First-principles data

When ordered Hg0.5Zn0.5S (P3m1, no. 156) (+3% uniaxial deformation along [11-20]) is calculated with Stillinger-Weber (force field), the lowest zone-centre optic mode frequency (negative when imaginary) is 75.23 cm^-1. We ran PBE on rhombohedral Sb (R-3m, no. 166) ((10-10) biaxial strain, ε = -3%) and found that its unit cell dimension c is 11.13 Å, its crystal density is 6.611 g/cm3, its mean nearest-neighbour distance is 2.921 Å, its smallest first-neighbour distance of antimony is 2.921 Å, its maximum first-shell bond length around antimony is 3.010 Å and its lattice strain perpendicular to the (10-10) planes is 2.352 %. In the lab, unstrained Sb (rhombohedral, R-3m) shows a = 4.307, c = 11.273 Å (hexagonal axes). In the lab, unstrained Sb (α, R-3m) shows a density of 6684 kg/m³ (293 K). We ran LAK on B2 NdCd (+2% equibiaxial strain in (110), other strain components zero) and found that its electronic density of states near the Fermi level (within about 0.2 eV) is 2.665 states/eV per atom, its average Fermi velocity is 1.618 10⁵ m/s, its spin polarization around the Fermi energy is 74.93 %, its max. atomic spin moment m_s is 3.337 Bohr magnetons, its strain energy per atom is -1.393 meV atom⁻¹ and its half-trace of the in-plane stress tensor (compression negative) is 1.389 GPa. We ran PBEsol on BAlN2 (P3m1, no. 156) and found that its atomic volume is 8.2 Å^3/atom. We ran PET-OMAD-S+D3(BJ) (machine-learned potential) on MgS (P6_3mc, no. 186) ((0001) biaxial strain, ε = -2.4%) and found that its atomic volume is 21.3 Å^3/atom. Experiment gives unstrained MgS (Fm-3m) a volume of 17.61 Å³/atom (diffraction). When SnSSe (P3m1) (on the lattice of GeSSe) is calculated with PBE+D3(BJ), the mean nearest-neighbour distance is 2.569 Å and the average Sn-site bond length (6 nearest neighbors) is 2.585 Å. We ran GW (G0W0@PBE) on TaVO5 (Pm, no. 6) (external pressure of 20 GPa) and found that its calculated smallest direct gap is 2.821 eV. When ordered LaCl1.5Br1.5 (Pm, no. 6) (shear strain of +5.4% between the [010] and [001] directions) is calculated with PBEsol, the hole effective mass (harmonic mean over directions) is 0.824 m₀, the strain energy per atom is 6.464 meV atom⁻¹ and the τ_shear is 1.372 GPa. When RuNbN2 (P4/mmm) (at 9 GPa) is calculated with PBE, the lowest zone-centre optic mode frequency (negative when imaginary) is -253.4 cm^-1. When SrHoMn2O6 (Pmn2_1, no. 31) is calculated with PBE+U, the a-axis lattice constant is 7.639 Å, the b is 5.574 Å and the unit cell dimension c is 5.442 Å. When m-ZrO2 ((001) biaxial strain, ε = -3%) is calculated with HSE06@PBE, the calculated energy band gap is 5.89 eV. In experiments on unstrained ZrO2 (P21/c), the band gap is 5.5 eV. We ran PET-OMat-S (machine-learned potential) on Ru2PtNi (P4/mmm) (+1.2% uniaxial strain along [100]) and found that its strain energy per atom is 1.554 meV atom⁻¹ and its σ (uniaxial, tension positive) is 3.047 GPa. When HfNb4C2N3 (R3m, no. 160) (external pressure of 16 GPa) is calculated with PBEsol, the a-axis lattice constant is 3.084 Å, the unit cell dimension c is 37.91 Å, the crystal density is 9.826 g/cm3, the mean nearest-neighbour distance is 2.169 Å, the smallest first-neighbour distance of nitrogen is 2.152 Å and the maximum first-shell bond length around nitrogen is 2.216 Å. When ZrCo6Ge3Si3 (P-6m2, no. 187) is calculated with MACE-MPA-0 (machine-learned potential), the elastic stiffness constant C44 is 85.79 GPa, the Voigt-Reuss-Hill Poisson ratio ν_VRH is 0.276, the speed of sound (longitudinal, polycrystalline) is 6.582 km s⁻¹, the transverse sound velocity v_t of the polycrystalline aggregate is 3.659 km s⁻¹ and the Debye characteristic temperature from elastic data is 519.2 K. When TiCl2 (P-3m1) (at 0.5 GPa) is calculated with PBE+D3(BJ), the dilatation ΔV/V is -1.614 %. When HfZrVO6 (P3m1) is calculated with CHGNet 0.3.0 (machine-learned potential), the atomic volume is 10.5 Å^3/atom.